How well do first-principles methods describe Co3(N2H4)2(N3)6 (P21/c)?

Volume
- calculated, r2SCAN: 10.78 Å³/atom
- experiment: 11.05 Å³/atom (293 K, diffraction)